Computed values

Crystal  Symmetry  Case  Functional  Remark  Result  measured
Be1 Cd1 O2  I-42d, #122  under 4.5 GPa pressure  DFT-PBEsol  -  lowest optical phonon frequency at Γ (imaginary shown as negative) 119.8 1/cm; mean phonon thermal conductivity κ_ph at a temperature of 300 K 9.070 W/(m·K); κ_L (⊥ c, 300 K) 9.365 W/(m·K); c-axis component of the lattice thermal conductivity tensor at room temperature 8.480 W/(m·K); isotropic average of the lattice thermal conductivity tensor at room temperature in the absence of isotopic disorder 9.319 W/(m·K)  -
Ca1 Fe2 Ir2 Sn4 Sr1  C222, #21  -  DFT-r2SCAN  not the ground state  near-Fermi-level density of states (DOS, window half-width ≈ 0.2 eV) 0.524 states/eV per atom; spin polarisation near the Fermi level -1.39 %; highest spin magnetic moment among all atomic sites 3.062 μ_B  -
Ge1 Si7  I-42m, #121  -  DFT-PBEsol  -  calculated minimum direct band gap 0.550 eV  -
Mg1 S3 Zn2  P3m1, #156  -  TASK  -  calculated minimum direct band gap 4.079 eV  -
CaZn4S5  I-4m2  -  TASK  -  hole effective mass m_h* harmonically averaged over directions 0.899 m₀  -
Cu1 Mo6 Rh1  Pm-3, #200  -  DFT-HSE06  -  near-Fermi-level density of states (DOS, window half-width ≈ 0.2 eV) 0.818 states/eV per atom  -
Br1 Te1 Tl3  C2/m, #12  (100) in-plane biaxial strain of -1.5%  WC  -  calculated band gap 0.50 eV  -
Re2 S5 Se1 Ta1  P3m1, #156  -  r2SCAN+SOC  -  near-Fermi-level density of states (DOS, window half-width ≈ 0.2 eV) 0.583 states/eV per atom; highest spin magnetic moment among all atomic sites 0.656 μ_B; maximum on-site orbital magnetic moment (absolute value) 0.211 μ_B  -
Ge1 Nb2 Si7 W2  I4mm, #107  -  DFT-PBEsol  without LO-TO splitting  top zone-centre optical mode 399 1/cm  -
TaMo4  R-3m  -  HISS  -  near-Fermi-level density of states (DOS, window half-width ≈ 0.2 eV) 0.369 states/eV per atom  -
Au3 Zn1  P-6m2, #187  -  DFT-HSE06  -  B_0 133 GPa  -
Li4 Ra1 Sb2  R-3m, #166  (0001) in-plane biaxial strain of +0.5%  DFT-HSE06  -  lattice strain Δd/d_0 of the (0001) planes -0.131 %  -
Cd1 F6 Sr1 Zn1  P312, #149  -  LDA (VWN)  doubtful: it includes the strain energy of another functional's geometry  E_mix (ref. SrZn2F6 and SrCd2F6, both P-31m) 5.703 meV atom⁻¹  -
Cu1 La2 Zn1  R3m, #160  -  r2SCAN+D3(BJ)  -  near-Fermi-level density of states (DOS, window half-width ≈ 0.2 eV) 0.882 states/eV per atom; average band velocity magnitude at E_F 3.205 10⁵ m/s; Hill-averaged shear modulus G_H 23.91 GPa; Young's modulus (Voigt–Reuss–Hill average) 56.08 GPa; elastic modulus C11 90.56 GPa; elastic modulus C12 21.82 GPa  -
hcp lead  -  initial symmetry C2/m  DFT (LDA)  -  volume per atom 29.0 Å³ per atom  volume = 29.31 Å³/atom (diffraction)
S4 V1 Y1  P-1, #2  under 3 GPa pressure  DD-RSH-CAM  -  calculated minimum direct band gap 2.554 eV  -
Ag3 Bi2 Fr1 Rb2  R-3m, #166  -  MS2  -  ΔH_f -0.22 eV per atom  -
Ca2 Cl5 Rb1  Immm, #71  under 6 GPa pressure  DFT-r2SCAN  -  cell parameter a 3.955 angstrom; lattice parameter b 6.781 angstrom; unit-cell parameter c 13.94 angstrom; density 3.046 g/cm3; nearest-neighbor distance averaged over all atoms 2.749 angstrom; shortest Rb–X distance (X in the first shell) 3.302 angstrom  -
As1 Cl1 Se1  R3m, #160  -  PET-OMAD-S+D3(BJ) (machine-learned potential)  -  B_0 34 GPa  -
Ga4 Hf1 W1  F-43m, #216  -  DFT (LDA)  -  near-Fermi-level density of states (DOS, window half-width ≈ 0.2 eV) 0.632 states/eV per atom  -
AuAsO2  P21/m  -0.8% biaxial strain in the (001) plane  SevenNet-l3i5 (machine-learned potential)  doubtful: it relaxed to a cell whose proportions differ from the given one's by over 8%  volume per atom 16.4 Å³ per atom  -
CdSnSiO5  C2/c  at 4 GPa  DFT-PBEsol  -  calculated minimum direct band gap 2.544 eV  -
NiAlF6  C2/m  on the lattice of PtAlF6  r2SCAN+rVV10  -  nearest-neighbor distance averaged over all atoms 1.819 angstrom; mean distance between the nickel site and the 6 closest atoms 1.954 angstrom  -
F2 Fe2 O1 Pb2 S2  I4/mmm, #139  -3% biaxial strain parallel to (001), zero out-of-plane strain  DFT-HSE06  doubtful  calculated band gap 1.25 eV  -